PBEsol run on cubic SrMoO3 in Pm-3m finished: mean atomic volume = 12 Å^3/atom
PBE run on fcc cobalt metal finished: mean atomic volume = 11 Å^3/atom [measured: volume 11.13 Å³/atom (diffraction)]
SevenNet-l3i5 (machine-learned potential) run on Hf3Al3C5 in P63/mmc finished: mean atomic volume = 12 Å^3/atom
PET-OMat-S (machine-learned potential) run on ZrTa2N3 in #12, +0.75% uniaxial strain along [001] finished: mean atomic volume = 11 Å^3/atom
PBEsol run on Lu2PBi in #166 finished: mean atomic volume = 24 Å^3/atom
WC run on cubic perovskite barium metatitanate, -1% biaxial strain in the (001) plane finished: mean atomic volume = 12 Å^3/atom [measured: unstrained BaTiO3 (Pm-3m): volume 12.86 Å³/atom (diffraction)]
PET-OMAD-S (machine-learned potential) run on MgZnO2 in #115 finished: mean atomic volume = 12 Å^3/atom
r²SCAN run on hexagonal titanium diboride finished: mean atomic volume = 9 Å^3/atom [measured: volume 8.59 Å³/atom (diffraction)]
Stillinger-Weber (force field) run on Cd4HgS5 in #82 finished: mean atomic volume = 25 Å^3/atom
PBEsol run on TaNb4N5 in #38, +1.5% biaxial strain in the (001) plane finished: mean atomic volume = 11 Å^3/atom
PBE run on SnHf3C2Ge2 in #156 finished: mean atomic volume = 20 Å^3/atom
PBEsol run on VNbO4 in Cmmm, -1.2% uniaxial strain along [100] finished: mean atomic volume = 11 Å^3/atom
optB88-vdW run on Hf2TiSiO8 in #119, -2.4% uniaxial strain along [110] finished: mean atomic volume = 11 Å^3/atom
rSCAN run on TaAl in P4/mmm, +2% uniaxial strain along [001] finished: mean atomic volume = 17 Å^3/atom
PBEsol run on W3Mo2C5 in #8, +1.5% biaxial strain in the (100) plane finished: mean atomic volume = 10 Å^3/atom
r²SCAN+rVV10 run on InBN2 in Pmm2 finished: mean atomic volume = 12 Å^3/atom
r²SCAN run on WAg in #51 finished: mean atomic volume = 16 Å^3/atom
r²SCAN run on PdSn in #194 finished: mean atomic volume = 20 Å^3/atom [measured: PdSn (Pnma): volume 18.74 Å³/atom (diffraction)]
r²SCAN run on HfAgGa2 in #123 finished: mean atomic volume = 17 Å^3/atom
PET-MAD-S 1.6 (machine-learned potential) run on Mg2ZnO3 in P-3m1 finished: mean atomic volume = 9 Å^3/atom
PET-OMAD-S (machine-learned potential) run on lithium aluminum disulfide in #47 finished: mean atomic volume = 21 Å^3/atom
PBE run on La2Ir2Ga3Sb3 in #8, +1% biaxial strain in the (001) plane finished: mean atomic volume = 24 Å^3/atom
PBE run on Mg14SiBi in #38 finished: mean atomic volume = 23 Å^3/atom
PBEsol run on Cs2AgYCl6 in Fm-3m finished: mean atomic volume = 30 Å^3/atom
PET-OMAD-S (machine-learned potential) run on Pb3PSb in #25 finished: mean atomic volume = 34 Å^3/atom
PET-MAD-S 1.6 (machine-learned potential) run on InAl2P3 in #156 finished: mean atomic volume = 22 Å^3/atom
PBE run on Pd3In3Sn2 in R3m finished: mean atomic volume = 23 Å^3/atom
PBE run on Cs2BrI in #123, -1.5% biaxial strain in the (001) plane finished: mean atomic volume = 45 Å^3/atom
PET-OMat-S (machine-learned potential) run on PtPdNi2Si4 in #6, -0.8% biaxial strain in the (001) plane finished: mean atomic volume = 14 Å^3/atom
PBEsol run on t-zirconium(IV) oxide finished: mean atomic volume = 11 Å^3/atom [measured: volume 11.13 Å³/atom (diffraction)]
PBEsol run on ZrSn3S8 in #166 finished: mean atomic volume = 23 Å^3/atom
CHGNet 0.3.0 (machine-learned potential) run on LiHfZr2 in Pmm2 finished: mean atomic volume = 22 Å^3/atom